- AuPd2V (space group P4/mmm, no. 123), +0.75% [100] uniaxial strain: TM density of states within about 0.2 eV of the Fermi level 0.867 states/eV per atom, mean Fermi velocity 4.121 10⁵ m/s, energy relative to the unstrained cell 0.772 meV/atom, uniaxial stress, positive in tension 1.722 GPa
- europium dicarbide (space group I4/mmm, no. 139): OFR2 density of states within about 0.2 eV of the Fermi level 1.881 states/eV per atom, mean Fermi velocity 0.817 10⁵ m/s, spin polarisation near the Fermi level 93.40 %, largest spin moment on one atom 6.199 μB
- InY2CaC (space group P4/mmm, no. 123): DFT (PBEsol) density of states within about 0.2 eV of the Fermi level 0.956 states/eV per atom, shear modulus (Hill average) 46.47 GPa, Young's modulus (Hill average) 113.5 GPa, elastic constant C11 134.9 GPa, elastic constant C12 53.40 GPa, elastic constant C13 30.40 GPa
- ZnLi3 (space group P-6m2, no. 187): optB88-vdW density of states within about 0.2 eV of the Fermi level 0.374 states/eV per atom, mean Fermi velocity 8.140 10⁵ m/s
- Ni2VSi2 (space group I4/mmm, no. 139), lattice parameters set to TaNi2Si2 values: HSE06 hybrid DFT density of states within about 0.2 eV of the Fermi level 0.260 states/eV per atom, spin polarisation near the Fermi level -48.30 %, largest spin moment on one atom 1.688 μB
- LaY3Ag2 (space group P4/mmm): r2SCAN meta-GGA density of states within about 0.2 eV of the Fermi level 1.043 states/eV per atom, Drude plasma energy (mean over directions) 3.641 eV, Drude plasma energy (in the basal plane) 4.038 eV, resistivity times mean free path, ρλ (mean over directions) 14.27 10⁻¹⁶ Ω m², resistivity times mean free path, ρλ (in the basal plane) 11.61 10⁻¹⁶ Ω m², resistivity times mean free path, ρλ (along c) 26.37 10⁻¹⁶ Ω m²
- AlAuIn2Sb2P2 (space group P1, no. 1), lattice parameters set to In2GaAlSb2P2 values: MS1 density of states within about 0.2 eV of the Fermi level 0.565 states/eV per atom
- SnScMg2 (space group P4/mmm, no. 123): DFT-LDA density of states within about 0.2 eV of the Fermi level 0.372 states/eV per atom, mean Fermi velocity 6.346 10⁵ m/s
- CoCu3 (space group R-3m, no. 166): TM density of states within about 0.2 eV of the Fermi level 0.729 states/eV per atom, mean Fermi velocity 3.870 10⁵ m/s, spin polarisation near the Fermi level -53.61 %, largest spin moment on one atom 1.666 μB
- Mg4In3Ga (space group P4/mmm): HSE03 density of states within about 0.2 eV of the Fermi level 0.376 states/eV per atom
- bcc tantalum metal: DFT (PBEsol) density of states within about 0.2 eV of the Fermi level 1.330 states/eV per atom, mean Fermi velocity 6.051 10⁵ m/s, Drude plasma energy (mean over directions) 9.097 eV, resistivity times mean free path, ρλ (mean over directions) 4.133 10⁻¹⁶ Ω m²; vs experiment: plasma energy 7.2 eV (295 K, Drude fit)
- L12 PtPd3 (space group Pm-3m): rSCAN density of states within about 0.2 eV of the Fermi level 1.906 states/eV per atom, mean Fermi velocity 2.727 10⁵ m/s